Computed values

Crystal; Symmetry; Case; measured; Functional; Remark; Result
(101̄0)-oriented NiPt surface; R3̄m, No. 166; slab thickness = 3.9 Å; -; PBE; -; "average nearest-neighbor distance ⟨dNN⟩ 2.504 Å; extent of the slab's atomic coordinates along the surface normal 2.532 Å; minimum interatomic distance 2.441 Å"
HfSnS₂Se₂; Pm, No. 6; 2D form, 2L; -; LDA; -; work function 6.04 eV
In2AlP2As; P3m1; (11-20) surface, 8.3 Å film; -; PW91; -; E_vac − E_VBM 5.27 eV
ordered GeTe₀.₆₂₅Se₀.₃₇₅; -; 2D form; -; PBE; -; electron affinity 3.37 eV
AlAs; I-4m2; under -1% of biaxial strain in the (001) plane; -; PBEsol; -; "unit-cell edge length a 3.974 Å; unit-cell edge length c 5.750 Å"
(112̄0)-oriented Ge₂SbAuTe₅ surface; P3m1, No. 156; slab thickness = 6.3 Å; -; PBE; -; specific surface energy 0.23 J m⁻²
WIr; -; (100) film, about 11 Å thick, with Ru for the outermost Ir; -; LDA; -; density of states within about 0.2 eV of the Fermi energy 0.833 states/eV per atom
W₄PS₅Se₂; Cm, No. 8; dopants on mutually distant sites; -; PBE+D3(BJ); -; pair association energy (negative favors association) 0.115 eV
Ta; Im-3m; (110) surface, 11.6 Å film; -; PBEsol; -; "average nearest-neighbor distance ⟨dNN⟩ 2.780 Å; extent of the slab's atomic coordinates along the surface normal 9.085 Å; minimum interatomic distance 2.764 Å"
tantalum carbide (TaC); -; (110)-oriented slab, about 8 Å thick, with tungsten in place of the outermost tantalum; -; r²SCAN; -; "average nearest-neighbor distance ⟨dNN⟩ 2.000 Å; separation of the outermost nuclei along the surface normal 6.927 Å; distance from a substituted site to the nearest host atom in the film 1.944 Å"
cubic tin dioxide; Pa3̄, No. 205; -; SnO2 (rutile, P42/mnm): formation enthalpy = -138.8 kcal/mol; LDA; doubtful: it includes the strain energy of another functional's geometry; E_form -1.93 eV per atom
rhombohedral tungsten disulfide; -; 2D form, 2L; WS2 (R3m): ionisation energy = 5.74 eV (film, 1 layer); HSE06@PBE; doubtful; E_vac − E_VBM 5.42 eV
barium iron tantalate (Ba₂FeTaO₆); P4/mmm, No. 123; N replacing O (next to 1 Fe and 1 Ta), N doping level: 16.7%; -; PBEsol; -; "unit-cell edge length a 4.037 Å; unit-cell edge length c 7.914 Å; average distance from the dopant site to its 2 nearest neighbors 1.907 Å; volume change per atom -2.806 %"
CuPt-ordered GaAlAs2; R3m; (11-20) surface, 10.1 Å film; -; PBE; -; specific surface energy 0.64 J m⁻²
Li2NbBiO6; R-3; (11-20) surface, 5.3 Å film; -; HSE06@PBE; -; E_vac − E_VBM 7.99 eV
(100)-oriented orthorhombic ruthenium diboride surface; -; slab thickness = 7.1 Å; -; PBEsol; -; work function 4.98 eV
GeSb2Te4; R-3m; (10-11) surface, 7.3 Å film; -; WC; -; work function 4.83 eV
(110)-oriented CoPd₂Ni surface; Pmmm, No. 47; slab thickness = 8.5 Å; -; r²SCAN; doubtful: it includes the strain energy of another functional's geometry; specific surface energy 1.63 J m⁻²
Zr4CrN5; Immm; (010) surface, 9.0 Å film; -; PBEsol; -; net spin moment 0.27 μB per atom
chalcopyrite AgGaSe2; I-42d; Pb substituting for Ga, 12.5% Pb; -; PBE; -; "unit-cell edge length a 6.068 Å; unit-cell edge length c 11.51 Å; average distance from the dopant site to its 4 nearest neighbors 2.815 Å; volume change per atom 2.925 %"
(112̄0)-oriented TiSiC₂ surface; P3m1, No. 156; slab thickness = 4.8 Å; -; PBE; -; "average nearest-neighbor distance ⟨dNN⟩ 1.889 Å; extent of the slab's atomic coordinates along the surface normal 3.418 Å; minimum interatomic distance 1.794 Å"
Sc₂MnS₃; Immm, No. 71; -; -; LDA; "not the ground state; doubtful: it includes the strain energy of another functional's geometry"; E_form -1.72 eV per atom
HfZr₂TiN₄; P2/m, No. 10; -; -; PET-OMAD-S (machine-learned potential); -; E_form -1.94 eV per atom
Mo₄S₃Se₃Te₂; P3m1, No. 156; neutral Se-on-S antisite defect (site 1 of 3), 36-site supercell; -; LDA; -; calculated electronic gap between occupied and empty levels 0.116 eV
(100)-oriented Sc₃CoC₄ surface; Immm, No. 71; slab thickness = 6.8 Å; -; r²SCAN; -; "average nearest-neighbor distance ⟨dNN⟩ 1.821 Å; extent of the slab's atomic coordinates along the surface normal 5.298 Å; minimum interatomic distance 1.345 Å"
ReCoB; -; (100)-oriented slab, about 8 Å thick, with gold in place of the outermost cobalt; -; LDA; -; work function 5.41 eV
(111)-oriented L12 TiPd₃ surface; Pm3̄m, No. 221; slab thickness = 4.5 Å; -; PBE; -; density of states within about 0.2 eV of the Fermi energy 0.916 states/eV per atom
V₃BiSb; R3̄m, No. 166; -; -; r²SCAN; -; volume per atom 18.3 Å³ per atom
(111)-oriented fluorite-type PtSn₂ surface; -; slab thickness = 14.9 Å; -; AM05; -; density of states within about 0.2 eV of the Fermi energy 0.457 states/eV per atom
(110)-oriented B1 lead selenide surface; -; slab thickness = 11.0 Å; PbSe (Fm-3m): electron affinity = 4.2 eV; HSE06; -; electron affinity 4.18 eV
ordered W₀.₅Mo₀.₅N; P3m1, No. 156; neutral W monovacancy (site 1 of 2), 32-atom cell, chemical potentials of the pure elements; -; revTPSS; doubtful: it includes the strain energy of another functional's geometry; defect formation enthalpy ΔHf 0.60 eV
Ga₅Al₂PAs₆; Cm, No. 8; Si replacing Al (site 2 of 2), 1 in every 6 substituted; -; PET-OMat-S (machine-learned potential); -; substitution energy E_sub 1.29 eV